Calculated properties

## GaPO₄ (#82), uniaxially strained by +1.5% along [110], zero transverse strain
HSE06 results
calculated direct band gap: 6.982 eV
E_strained − E_unstrained: 0.123 meV per atom
axial stress under uniaxial loading (tensile positive): 0.673 GPa
measured: unstrained GaPO4 (P3121): band gap 7.1 eV

## MgCd₅Se₄Te₂ (#156)
LDA results
remark: doubtful: the gap is so narrow that the bands may be crossed or inverted
calculated direct band gap: 0.053 eV

## SiGe (#51)
revM11 results
calculated direct band gap: 4.927 eV

## NaYO₂ (#194)
HSE06 results
calculated direct band gap: 5.660 eV

## Li₂BeSnSe₄ (#82)
rMGGAC results
calculated direct band gap: 2.886 eV

## InAl₃P₄ (#156)
HSE06 results
calculated direct band gap: 2.498 eV

## GeBi₂S₄ (#166), at a pressure of 1.5 GPa
rVV10 results
calculated direct band gap: 0.523 eV

## CaO₂ (#63), +1.5% (001) biaxial strain
HSE06 results
calculated direct band gap: 4.947 eV
E_strained − E_unstrained: 2.364 meV per atom
direction-averaged in-plane stress σ_ip (positive for tension): 2.026 GPa

## LiYS₂ (#122)
GW (G0W0@r2SCAN) results
calculated direct band gap: 4.964 eV

## SOI2 (P21/m), on the lattice of SOBr2
r2SCAN+D3(BJ) results
calculated direct band gap: 1.128 eV

## Cu₂SnCl₆ (#146), +3% (0001) biaxial strain
rVV10 results
calculated direct band gap: 0.334 eV

## MgTe (F-43m), +2.4% biaxial strain in the (001) plane, other dimensions held
DD-RSH-CAM results
calculated direct band gap: 3.337 eV
measured: unstrained MgTe (zincblende, F-43m): band gap 3.4 eV (direct, low temperature)

## PbZn₃Se₂Te₂ (#38), using the PbCd₃Se₂Te₂ cell parameters
PBEsol results
calculated direct band gap: 1.036 eV

## Mg3Sn2Se5 (R-3m), on the lattice of Mg3Zn2Se5
HSE06 results
calculated direct band gap: 0.838 eV

## AlBN₂ (#160)
HSE06 results
calculated direct band gap: 5.321 eV

## Mg3CdO4 (P-43m), on the lattice of Mg3ZnO4
r²SCAN results
calculated direct band gap: 2.990 eV

## B₄N₂PAs (#156)
HSE06 results
remark: doubtful
calculated direct band gap: 0.614 eV

## Pb₂ZnO₂Br₂ (#12), using the Pb₂ZnO₂I₂ cell parameters
M06-SX results
calculated direct band gap: 3.776 eV

## FrCs₂I₃Cl₆ (#12)
HSE06 results
calculated direct band gap: 3.369 eV

## BiGaO₃ (#161)
PBEsol results
calculated direct band gap: 3.271 eV

## CaSnO₃ (#63), under uniaxial strain of -2% in the [100] direction
HSE06 results
calculated direct band gap: 4.536 eV

## RbZn2BO3Br2 (R32)
HSE06 results
calculated direct band gap: 5.391 eV
measured: optical gap 5.79 eV (UV absorption edge)

## wolframite-type ScTaO4 (P2/c), -3% uniaxial strain along [010]
GW (G0W0@HSE06) results
calculated direct band gap: 6.443 eV

## ZrSiO4 (I41/a), on the lattice of ZrGeO4
HISS results
calculated direct band gap: 6.682 eV